DFT results

GGA-PBEsol gives a neutral Rb vacancy in RbNbAsO5Cl [P4/nmm] (36-atom cell) a calculated widest gap in the density of states around E_F of 3.473 eV and a calculated energy gap between occupied and unoccupied states of 0.000 eV. GGA-PBEsol predicts that Ni_Ta in wolframite-type GaO₄Ta (1 of 4 replaced) has a calculated widest gap in the density of states around E_F of 2.159 eV and a calculated energy gap between occupied and unoccupied states of 0.000 eV. In experiments on undoped GaO4Ta (P2/c), the band gap is 4.61 eV (powder, diffuse reflectance). DD-r²SCANH gives Cu substituting for Zn (site 1 of 2) in CdZn4O5 [I-4m2] (1 in 20) a calculated widest gap in the density of states around E_F of 2.265 eV, a calculated energy gap between occupied and unoccupied states of 2.265 eV, a net spin magnetisation per cell of 1 Bohr magnetons and a largest single-site spin moment (m_max) of 0.792 Bohr magnetons. HSE03 gives palladinite (OPd) a calculated widest gap in the density of states around E_F of 0.605 eV and a calculated energy gap between occupied and unoccupied states of 0.605 eV. As measured, OPd (P42/mmc) has a band gap of 0.8 eV.